Task: estimate the hybrid DFT (HSE06) result for the (10-10) surface of Mg3Ag2Ga4Al2 in P-3m1 (7.6 Å film) (remark: doubtful: it includes the strain energy of another functional's geometry).
Answer: surface energy 1.0 J/m2

Task: estimate the DFT (r2SCAN) result for Bi substituting for Mo in gamma-MoC in P-6m2 (1 in 18).
Answer: lattice constant a 2.939 Å, lattice constant c 2.835 Å, mean distance from the doped site to its 6 nearest neighbours 2.405 Å and change in volume per atom 2.583 %

Task: estimate the hybrid DFT (HSE06) result for monoclinic Sn$_{3}$Si$_{3}$N$_{8}$ in Pm, No. 6 (remark: doubtful).
Answer: hole mass (harmonic mean over directions) 2.153 m_e

Q: What does r²SCAN+D3(BJ)-ATM give for In on the Zr site in cubic ZrV$_{2}$O$_{7}$ (zirconium vanadate) in Pa$\bar{3}$, No. 205 (1 out of 4)?
A: The net spin moment of the cell is 1 μB and the largest spin moment on one atom is 0.065 μB.

Q: What does DFT (r2SCAN) give for monoclinic BiIn$_{3}$S$_{6}$ in P2$_{1}$/m, No. 11?
A: The formation energy is -0.7 eV/atom.

Task: estimate the DFT (LDA) result for β-yttrium disilicate.
Answer: calculated widest gap near the Fermi level 4.688 eV and calculated gap between filled and empty levels 4.688 eV

Q: What does DFT-PBEsol give for trigonal CrCdO$_{6}$I in P312, No. 149 (remark: not the ground state)?
A: The elastic constant C13 is 71.82 GPa, the elastic constant C33 is 135.2 GPa, the elastic constant C44 is 36.40 GPa, the largest spin moment on one atom is 2.253 μB, the Poisson's ratio (Hill average) is 0.317 and the longitudinal speed of sound in a polycrystal is 5.706 km/s.

Q: What does optB88-vdW give for the (101) surface of Ag2TeI4 in I4/m (11.0 Å film)?
A: The ionization potential is 5.7 eV.

Q: What does DFT-PBEsol give for tetragonal HfZrPd$_{12}$In$_{2}$ in I4/mmm, No. 139?
A: The formation energy is -0.7 eV/atom.

Task: estimate the DFT (r2SCAN) result for monoclinic Ta$_{3}$MoN$_{4}$ in P2/m, No. 10.
Answer: density of states within about 0.4 eV of the Fermi level 0.338 states/eV per atom

Q: What does r²SCAN+D3(BJ)-ATM give for Se on the O site (next to 4 Y) in rhombohedral Y$_{6}$MoO$_{12}$ in R$\bar{3}$, No. 148 (1 out of 36) (remark: doubtful: it includes the strain energy of another functional's geometry)?
A: The substitution energy is 6.0 eV.

Task: estimate the TM result for the orthorhombic MgYRh (0 1 0) surface in Pnma, No. 62 (8.1-Å-thick slab).
Answer: work function 3.4 eV

Q: What does hybrid DFT (HSE06) give for a thin (001)-oriented layer of Cu$_{2}$Al (~11 Å thick)?
A: The density of states within about 0.2 eV of the Fermi level is 0.214 states/eV per atom.

Q: What does DFT (r2SCAN) give for In on the Al site in orthorhombic TiCuAl in Imma, No. 74 (1 out of 12)?
A: The lattice constant a is 4.963 Å, the lattice constant b is 5.115 Å, the lattice constant c is 6.938 Å, the mean distance from the doped site to its 6 nearest neighbours is 2.586 Å and the change in volume per atom is 1.403 %.

Q: What does PBEsol+DMFT give for tetragonal NbIr$_{3}$Al$_{2}$ in P4/mmm, No. 123?
A: The calculated band gap is 0.0 eV.

Task: estimate the BEEF-vdW result for Fe on the Ni site in cubic ZrNiBi in F$\bar{4}$3m, No. 216 (1 out of 8).
Answer: substitution energy -0.2 eV

Task: estimate the DFT (LDA) result for the monoclinic Ru$_{2}$Co$_{3}$ (1 0 0) surface in C2/m, No. 12 (3.6-Å-thick slab).
Answer: density of states within about 0.2 eV of the Fermi level 1.928 states/eV per atom, spin polarisation near the Fermi level -25.84 % and largest spin moment on one atom 1.751 μB

Task: estimate the hybrid DFT (HSE06) result for Pd on the Ir site in hexagonal CrIr in P$\bar{6}$m2, No. 187 (1 out of 18).
Answer: density of states within about 0.4 eV of the Fermi level 0.690 states/eV per atom

Task: estimate the hybrid DFT (HSE06) result for Cu substituting for Hg (next to 2 Se and 2 Te) in Cd3Hg2Se4Te in P1 (1 in 6).
Answer: calculated widest gap near the Fermi level 0.236 eV and calculated gap between filled and empty levels 0.000 eV

Task: estimate the hybrid DFT (HSE06) result for alpha-BaCu$_{2}$Se$_{2}$.
Answer: lattice constant a 9.674 Å, lattice constant b 4.218 Å, lattice constant c 10.79 Å, density 6.371 g/cm³, mean distance to the nearest neighbour 2.628 Å and shortest distance between two atoms 2.467 Å
As measured, it has a = 9.594, b = 4.214, c = 10.775 Å (diffraction, on the paper's own axes).

Task: estimate the HSE12 result for a thin (110)-oriented layer of WIr (roughly 8 Å in thickness, a {100} face of the cubic parent, outermost iridium substituted with platinum).
Answer: work function 4.8 eV

Task: estimate the r²SCAN+rVV10 result for Pb4Sn4S4TeSe3 in Cm (remark: doubtful: the cells may differ in a second way, such as a distortion that only some of them made, so their differences needn't come from the stated change).
Answer: calculated band gap 0.4 eV

Q: What does HSE12s give for the tetragonal RhPdZnAl (1 1 0) surface in P4mm, No. 99 (10.7-Å-thick slab)?
A: The calculated band gap is 0.0 eV.

Q: What does r²SCAN+rVV10 give for the cubic TiMo$_{2}$Al (1 1 0) surface in F$\bar{4}$3m, No. 216 (8.8-Å-thick slab)?
A: The surface energy is 2.5 J/m2.

Q: What does DFT (LDA) give for P on the As site in orthorhombic Cu$_{3}$AsS$_{2}$Se$_{2}$ in Fmm2, No. 42 (1 out of 4)?
A: The density of states within about 0.4 eV of the Fermi level is 0.287 states/eV per atom.

Q: What does DFT-PBEsol give for a thin (110)-oriented layer of CaYIr (thickness ~7 Å, La replacing the outermost Ca atoms)?
A: The mean distance to the nearest neighbour is 2.837 Å, the height between the outermost atoms is 5.200 Å and the distance from a replaced site to the nearest atom of the rest of the film is 2.910 Å.

Q: What does HSE03 give for the tetragonal Pb$_{2}$SSe (1 1 0) surface in P4/nmm, No. 129 (12.3-Å-thick slab)?
A: The calculated smallest direct gap is 1.755 eV.
In experiments on bulk PbS0.5Se0.5 (alloy, Fm-3m), the band gap is 0.33 eV (300 K).

Q: What does HSEsol give for the (11-20) surface of In5NP2Sb2 in R3m (4.2 Å film)?
A: The calculated smallest direct gap is 2.116 eV.

Q: What does SG4 give for a neutral Ge antisite on the Cu site in tetragonal TaCuGe$_{2}$ in P4/nmm, No. 129 (32-atom supercell)?
A: The density of states within about 0.4 eV of the Fermi level is 0.357 states/eV per atom.

Task: estimate the hybrid DFT (HSE06) result for the monoclinic InAlPAs (0 1 0) surface in Cm, No. 8 (10.2-Å-thick slab).
Answer: calculated band gap 1.6 eV

Task: estimate the DFT (LDA) result for N on the O site (next to 4 Mg and 2 Zn) in monoclinic MgZnO$_{2}$ in P2/m, No. 10 (1 out of 16) (remark: doubtful: it includes the strain energy of another functional's geometry).
Answer: substitution energy 5.0 eV

Task: estimate the hybrid DFT (HSE06) result for Ir on the Co site (next to 4 Al and 4 Co) in cubic Co$_{3}$Al in Fm$\bar{3}$m, No. 225 (1 out of 24) (remark: doubtful: it includes the strain energy of another functional's geometry).
Answer: substitution energy -0.8 eV